GaAsO4 (space group P21/c), temperature: 300 | r²SCAN | lattice thermal conductivity κ$_L$ in the c direction at 300 K from the phonon BTE with the r2SCAN functional 23.49 W m⁻¹ K⁻¹
ScSbTe$_3$ (space group R3m, #160), temperature: 300 | r2SCAN+rVV10 | lattice thermal conductivity κ$_L$ in the c direction at 300 K from the phonon BTE with the r2SCAN functional 1.12 W m⁻¹ K⁻¹
PtIr2TeSe5 (space group Pnma), temperature: 300 | r²SCAN | lattice thermal conductivity κ$_L$ in the c direction at 300 K from the phonon BTE with the r2SCAN functional 5.04 W m⁻¹ K⁻¹
LaOSe (space group I4$_1$/acd, #142), temperature: 300 | r²SCAN | lattice thermal conductivity κ$_L$ in the c direction at 300 K from the phonon BTE with the r2SCAN functional 1.53 W m⁻¹ K⁻¹
gold indium gallium telluride Au$_2$InGaTe$_4$ (space group I222, #23), temperature: 300 | r2SCAN+rVV10 | lattice thermal conductivity κ$_L$ in the c direction at 300 K from the phonon BTE with the r2SCAN functional 1.49 W m⁻¹ K⁻¹
indium monoselenide (InSe) (space group Pnnm, #58), temperature: 300 | r2SCAN+rVV10 | lattice thermal conductivity κ$_L$ in the c direction at 300 K from the phonon BTE with the r2SCAN functional 4.65 W m⁻¹ K⁻¹; vs experiment: InSe (R3m): thermal conductivity = 0.76 W/(m K) (along c, 295 K, time-domain thermoreflectance)
BiSbSe$_3$S (space group Cm, #8), temperature: 300 | r2SCAN+rVV10 | lattice thermal conductivity κ$_L$ in the c direction at 300 K from the phonon BTE with the r2SCAN functional 0.55 W m⁻¹ K⁻¹
zinc beryllium telluride ZnBeTe$_2$ (space group P-4m2, #115), temperature: 300 | r2SCAN+rVV10 | lattice thermal conductivity κ$_L$ in the c direction at 300 K from the phonon BTE with the r2SCAN functional 18.89 W m⁻¹ K⁻¹